Calculated properties

r2SCAN predicts that Al1 As2 Ga3 Sb2 [Pmm2] has a lattice constant a of 4.187 Å, a lattice constant b of 8.373 Å and a lattice constant c of 11.78 Å.
PBE+D3(BJ) gives 3R-niobium disulfide [R3m] a lattice constant a of 3.299 Å, a lattice constant c of 17.64 Å, a density of 4.704 g/cm³, a mean distance to the nearest neighbour of 2.465 Å and a mean spacing of the layers of 5.881 Å. As measured, it has a = 3.33, c = 17.81 Å (rhombohedral) and a density of 4.54 g/cm³.
PBEsol predicts that the Cd_In defect in In1 N2 Sc1 [I41/amd] (12.5% Cd substitution) has a lattice constant a of 4.572 Å, a lattice constant c of 9.141 Å, a mean distance from the doped site to its 6 nearest neighbours of 2.359 Å and a change in volume per atom of 0.169 %.
PBEsol gives Ge2 Pd1 Pt1 [Pmc21] a lattice constant a of 3.643 Å, a lattice constant b of 6.141 Å, a lattice constant c of 5.713 Å, a density of 11.61 g/cm³, a mean distance to the nearest neighbour of 2.484 Å and a shortest distance between two atoms of 2.473 Å.
PBEsol gives Al1 F7 Na2 Ni1 [Imma] a lattice constant a of 7.028 Å, a lattice constant b of 10.03 Å, a lattice constant c of 7.347 Å, a density of 3.393 g/cm³, a mean distance to the nearest neighbour of 1.935 Å and a mean distance from Al to its 6 nearest neighbours of 1.816 Å. When it is measured, a = 7.07, b = 10.04, c = 7.31 Å (powder, on the paper's own axes).
PBEsol predicts that the Ga_Al defect (14-fold site) in Al3 Ni2 Pt1 [Cmmm] (16.7% Ga substitution) has a lattice constant a of 4.134 Å, a lattice constant b of 12.38 Å, a lattice constant c of 2.975 Å, a mean distance from the doped site to its 14 nearest neighbours of 2.717 Å and a change in volume per atom of 0.176 %.
PBEsol gives hafnium titanate (HfTiO4) [I-4m2] (-1.6% biaxial strain in the (001) plane) a lattice constant a of 3.823 Å and a lattice constant c of 10.23 Å.
r2SCAN+D3(BJ) gives the Cl_S defect (next to 3 In) in Ga1 In1 S1 Se1 [R3m] (1 out of 8) a lattice constant a of 3.801 Å, a lattice constant c of 48.68 Å, a mean distance from the doped site to its 3 nearest neighbours of 2.728 Å and a change in volume per atom of 0.289 %.
r2SCAN gives Li2 O6 Te1 Zr1 [R3] a lattice constant a of 5.167 Å and a lattice constant c of 13.90 Å. Experiment gives it a = 5.172, c = 13.847 Å (diffraction).
PBEsol gives Fe3 Ni2 [Fmmm] a lattice constant a of 3.044 Å, a lattice constant b of 3.758 Å, a lattice constant c of 18.91 Å, a density of 8.751 g/cm³, a mean distance to the nearest neighbour of 2.400 Å and a shortest distance between two atoms of 2.393 Å.
PBE predicts that B2 SrCd has a lattice constant a of 4.074 Å, a density of 4.911 g/cm³, a mean distance to the nearest neighbour of 3.528 Å and a mean distance from Sr to its 8 nearest neighbours of 3.528 Å. When it is measured, a = 4.011 Å (CsCl type).
PBEsol predicts that Ti substituting for Nb in Li2TaNbO6 [R3] (1 in 4) has a lattice constant a of 5.129 Å, a lattice constant c of 13.77 Å, a mean distance from the doped site to its 6 nearest neighbours of 1.970 Å and a change in volume per atom of -0.487 %.
PBEsol predicts that F2 K1 Na1 [R-3m] has a lattice constant a of 3.499 Å, a lattice constant c of 17.42 Å, a density of 2.700 g/cm³, a mean distance to the nearest neighbour of 2.440 Å and a shortest distance between two atoms of 2.388 Å.
PBEsol gives the Se_Br defect in Br2 Cl3 Cs3 I1 Rb3 [Cmm2] (1 out of 6) a lattice constant a of 5.794 Å, a lattice constant b of 17.40 Å, a lattice constant c of 8.334 Å, a mean distance from the doped site to its 14 nearest neighbours of 3.844 Å and a change in volume per atom of -0.141 %.
PBE predicts that the Sb_Sn defect in half-Heusler hafnium nickel tin [F-43m] (1 out of 8) has a lattice constant a of 6.112 Å, a mean distance from the doped site to its 4 nearest neighbours of 2.630 Å and a change in volume per atom of -0.122 %.
LDA gives Ge substituting for In in InGaO3 [R3c] (1 in 8) a lattice constant a of 5.207 Å, a lattice constant c of 13.69 Å, a mean distance from the doped site to its 6 nearest neighbours of 1.960 Å and a change in volume per atom of -0.264 %.
LDA gives Ga2BP3 [Cc] a lattice constant a of 6.212 Å, a lattice constant b of 10.85 Å, a lattice constant c of 6.154 Å, a density of 4.111 g/cm³, a mean distance to the nearest neighbour of 2.085 Å and a β of the conventional cell of 108.7 °.
PBE predicts that Co1 Rh1 [P-6m2] has a lattice constant a of 2.657 Å, a lattice constant c of 4.198 Å, a density of 10.47 g/cm³, a mean distance to the nearest neighbour of 2.600 Å and a shortest distance between two atoms of 2.600 Å.
PBE gives La2AgCuSb4 [P-4m2] a lattice constant a of 4.449 Å, a lattice constant c of 10.54 Å, a density of 7.452 g/cm³, a mean distance to the nearest neighbour of 3.011 Å and a mean distance from Ag to its 12 nearest neighbours of 3.145 Å.
PBEsol predicts that Ge1 N4 Si1 Zn2 [Pc] has a lattice constant a of 5.110 Å, a lattice constant b of 5.342 Å and a lattice constant c of 8.121 Å.
PBE gives the B_C defect (site 1 of 5) in silicon carbide (SiC) [P3m1] (1 out of 20) a lattice constant a of 3.106 Å, a lattice constant c of 12.77 Å, a mean distance from the doped site to its 4 nearest neighbours of 1.959 Å and a change in volume per atom of 1.086 %.
LDA gives the As_Te defect (next to 4 Cd) in Cd3 Hg1 Se2 Te2 [Pmm2] (25% As-doped, -1% (001) epitaxial strain ({001} in tetragonal indexing)) a lattice constant a of 4.380 Å, a lattice constant b of 4.383 Å, a lattice constant c of 12.31 Å, a mean distance from the doped site to its 4 nearest neighbours of 2.560 Å and a change in volume per atom of -1.995 %.
PBE predicts that Na2TaNbO6 [R-3] has a lattice constant a of 5.549 Å, a lattice constant c of 13.72 Å, a density of 5.662 g/cm³, a mean distance to the nearest neighbour of 2.085 Å and a shortest distance between two atoms of 1.994 Å.
PBE+D3(BJ) predicts that Bi substituting for Mo (next to 6 S) in MoSeS [P-3m1] (1 in 12) has a lattice constant a of 3.283 Å, a lattice constant c of 24.56 Å, a mean distance from the doped site to its 6 nearest neighbours of 2.704 Å and a change in volume per atom of 3.488 %.
r2SCAN gives O substituting for N (site 6 of 6) in Ta2Nb3VN6 [P3m1] (16.7% O) a lattice constant a of 2.927 Å, a lattice constant c of 17.25 Å, a mean distance from the doped site to its 6 nearest neighbours of 2.284 Å and a change in volume per atom of 1.676 %.
PBEsol predicts that Au2 P3 [C2/m] has a lattice constant a of 5.827 Å, a lattice constant b of 14.46 Å, a lattice constant c of 4.668 Å and a β of the conventional cell of 109.3 °. As measured, Au2 P3 (C2/m) has a = 5.863, b = 14.439, c = 4.674 Å (X-ray diffraction, on the paper's own axes).
PBEsol predicts that Mg3La [Fm-3m] has a lattice constant a of 7.426 Å. Experiment gives it a = 7.495 Å (cubic).
PBEsol gives the O_N defect in C1 Hf1 N1 Zr1 [R3m] (1 out of 7) a lattice constant a of 3.237 Å, a lattice constant c of 15.94 Å, a mean distance from the doped site to its 6 nearest neighbours of 2.350 Å and a change in volume per atom of 0.103 %.
PBE predicts that the K_Ba defect in perovskite barium stannate (25% K substitution) has a lattice constant a of 4.169 Å, a mean distance from the doped site to its 12 nearest neighbours of 2.991 Å and a change in volume per atom of -0.394 %.
PBEsol gives the Ge_Co defect in 2H delafossite silver cobalt oxide (1 out of 8) a lattice constant a of 2.856 Å, a lattice constant c of 12.32 Å, a mean distance from the doped site to its 6 nearest neighbours of 1.921 Å and a change in volume per atom of 1.721 %.
PBEsol gives Cu2 O3 Sr1 [Pmmn] a lattice constant a of 3.942 Å, a lattice constant b of 11.46 Å, a lattice constant c of 3.485 Å, a density of 5.544 g/cm³, a mean distance to the nearest neighbour of 2.012 Å and a shortest distance between two atoms of 1.892 Å.
r2SCAN predicts that In2 N5 Sc2 Y1 [R3m] has a lattice constant a of 3.301 Å and a lattice constant c of 39.99 Å.